compound, symmetry, system, functional, remark, result, lab value
Ba2HfBiO6, P-1, -, r2SCAN, -, computed E_g 0.0 eV, -
RaSnCl6, R-3, -, r2SCAN, -, cell volume per atom 27 Å^3/atom, -
SnSe, P-6m2, -, LDA, -, E_form -0.3 eV/atom, SnSe (Pnma): formation enthalpy -92 kJ/mol (298 K)
Pt10SnPb, Pmmm, -, PBEsol, -, bulk modulus B 234 GPa, -
Pt3AgSi6, R-3m, -, MACE-MPA-0 (machine-learned potential), -, G_VRH 14.83 GPa; polycrystalline Young's modulus (Hill) 42.64 GPa; c11 134.6 GPa; c12 104.5 GPa; c13 88.52 GPa; c33 196.3 GPa, -
BaMn2Ge2, I4/mmm, AFM stacking of FM (001) layers, vdW-DF2, -, cell volume per atom 23 Å^3/atom, -
Pb2ZnSeTe2, I4/mmm, -, r2SCAN, -, theoretical density 7.204 g/cm³; average nearest-neighbour interatomic distance 2.691 Å; unit cell dimension a 4.576 Å; c lattice constant 17.91 Å; avg. NN distance at the Zn site (6 neighbors) 3.027 Å, -
Mg3Hg3Se4Te2, P3m1, at 3 GPa, WC, -, computed E_g 0.0 eV, -
CuHgF5, C2/m, -, r2SCAN, -, DOS near E_F (about ±0.2 eV) 0.213 states/eV per atom; spin polarization near E_F 42.58 %; maximum local spin moment 1.068 Bohr magnetons, -
YMn3Ga9, C2/m, +3% uniaxial strain along [001], PET-OMat-S (machine-learned potential), -, "strain energy E_s 4.381 meV atom⁻¹; uniaxial stress (+ tensile, − compressive) 2.925 GPa", -
ZnGaAlSe3Te, P1, -, N12, -, computed smallest direct gap 1.702 eV, -
W3Co2Al3, P-62m, -, LDA, -, computed E_g 0.0 eV, -
CrCo4Ga3, P4/mmm, at 8 GPa, HSE06, -, magnetization M 0.7 Bohr magnetons per atom, "CoCr0.25Ga0.75 (alloy) at ambient pressure: saturation moment per atom 0.35 μB (0 K, quenched, bulk magnetic measurements)"
CaCu5-type YCo5, -, -, PBEsol, -, cell volume per atom 13 Å^3/atom, volume 13.88 Å³/atom (diffraction)
Ti2Co3Ge, P63/mmc, -, PBEsol, without LO-TO splitting, highest phonon wavenumber at q = 0 (without LO–TO splitting) 396 cm^-1, -
Zr3TiAs4, P3m1, at 7.5 GPa, HSE06, -, computed E_g 0.0 eV, -
Sr2TiIrO6, C2/m, -, PBEsol, -, min. optical phonon freq. at Γ (imag. as negative) 32.23 cm^-1, -
HgGa4As4S, R3m, +1.2% biaxial strain in the (10-10) plane, HSE06, -, cell volume per atom 24 Å^3/atom, -
CaAuIn3, I4mm, -, PBEsol, -, DOS near E_F (about ±0.2 eV) 0.322 states/eV per atom, -
FrKMnF5, Pmmm, "+1.8% shear, axes [001] and [100]", PBEsol, doubtful, effective mass of electrons 8.58 m0, -
MnSn2, I4/mcm, -1.2% biaxial strain in the (110) plane, PBEsol, -, cell volume per atom 18 Å^3/atom, unstrained MnSn2 (I4/mcm): volume 20.13 Å³/atom (diffraction)
Ag3BiSe4, Amm2, -, PBEsol, -, DOS near E_F (about ±0.4 eV) 0.528 states/eV per atom; ΔE relative to the I-42m configuration -1.281 meV atom⁻¹, -
LaPdCuLi, R3m, -, HSE06, -, cell volume per atom 21 Å^3/atom, -
cubic perovskite SrSiO3, -, -, PBEsol, -, effective mass of electrons 0.33 m0, -
Fe5Co2Ni, P42/mmc, -, SOGGA11, doubtful: it includes the strain energy of another functional's geometry, ΔE relative to the I4/mmm configuration -1.832 meV atom⁻¹, -
Ag3AsO4, R3c, -, optPBE-vdW, doubtful: the gap is so narrow that the bands may be crossed or inverted, computed E_g 0.1 eV, Ag3AsO4 (P-43n): band gap 1.6 eV (powder)
Si5GeSn4, R3m, +0.5% biaxial strain in the (10-10) plane, r2SCAN, -, cell volume per atom 26 Å^3/atom, -
AgZrNO, P4/mmm, at 10 GPa, HSE06, -, DOS near E_F (about ±0.2 eV) 0.171 states/eV per atom; mean Fermi speed 7.993 10⁵ m/s, -
HAlS2, Pmn21, -, r2SCAN+D3(BJ), -, onset energy of strong light absorption (abs. coeff. 10/μm) 4.860 eV; n(193 nm) 2.728; k at 193 nm 1.284, -
Ba3FeTa2O9, P-3m1, +1.5% equibiaxial strain in (0001), r2SCAN, "doubtful: the cells may be in different spin or electronic states, so their differences needn't come from the stated change", "maximum local spin moment 3.630 Bohr magnetons; strain energy E_s -2.224 meV atom⁻¹; average in-plane normal stress (+ tensile, − compressive) 2.967 GPa", -
Ca2MnO4, I4/mmm, -, TASK, not the ground state, magnetization M 0.4 Bohr magnetons per atom, -
C2H4N2Se2, P21/c, -, LDA, -, computed smallest direct gap 1.688 eV, -